Task: estimate the DFT (PBEsol) result for strontium gallium tantalate in Fm-3m, no. 225 (under biaxial strain of +2% in the (110) plane).
Answer: energy relative to the unstrained cell 9.546 meV/atom and mean in-plane stress, positive in tension 6.282 GPa

In experiments on KBe2BO3F2 (R32) at ambient pressure, the volume is 11.78 Å³/atom (diffraction).
Q: What does r2SCAN meta-GGA give for KBe2BO3F2 in R32, no. 155 (5 GPa)?
A: The volume is 10 Å³/atom.

Q: What does PET-OMAD-S (machine-learned potential) give for Al6N3PAs2 in Cm (-1.5% uniaxial strain along [001])?
A: The volume is 15 Å³/atom.

Q: What does HSE06 hybrid DFT give for SnSi3O8 in Immm, no. 71?
A: The calculated band gap is 5.5 eV.

Q: What does DFT (PBEsol) give for In4GaAs2Sb3 in Cm (+1.5% biaxial strain in the (100) plane)?
A: The volume is 31 Å³/atom.

Q: What does rev-vdW-DF2 give for SnSiO4 in Cmmm (+1.5% biaxial strain in the (001) plane, other dimensions held)?
A: The energy relative to the unstrained cell is 6.491 meV/atom and the mean in-plane stress, positive in tension is 6.458 GPa.

Q: What does r2SCAN meta-GGA give for MoSb in P63/mmc (on the lattice of CrSb)?
A: The density of states within about 0.2 eV of the Fermi level is 0.651 states/eV per atom, the mean Fermi velocity is 4.183 10⁵ m/s, the spin polarisation near the Fermi level is 13.32 % and the largest spin moment on one atom is 1.708 μB.

Experimentally, PbTiO3 (P4mm) has a = 3.904, c = 4.152 Å (tetragonal perovskite, 300 K).
Q: What does r2SCAN meta-GGA give for macedonite (lead titanate) (remark: doubtful)?
A: The lattice constant c is 4.363 Å.

Q: What does PET-OMAD-S (machine-learned potential) give for HgZn3Se2Te2 in P3m1, no. 156 (under biaxial strain of +3% in the (0001) plane)?
A: The energy relative to the unstrained cell is 11.75 meV/atom and the mean in-plane stress, positive in tension is 2.297 GPa.

When ZrSi (Cmcm) is measured, the volume is 17.49 Å³/atom (diffraction).
Q: What does revPBE give for ZrSi in Cmmm (started as Cmmm)?
A: The volume is 19 Å³/atom.

Q: What does DFT (PBE) give for CdZnSeS in Pmm2, no. 25 (under biaxial strain of -1% in the (001) plane) (remark: doubtful)?
A: The static dielectric constant is 11.

Task: estimate the r2SCAN meta-GGA result for ZrSi3O8 in P3.
Answer: lattice constant a 5.280 Å, lattice constant c 9.140 Å, density 2.283 g/cm³, mean distance to the nearest neighbour 1.640 Å, shortest distance from O to its first shell of neighbours 1.603 Å and longest distance from O to its first shell of neighbours 1.621 Å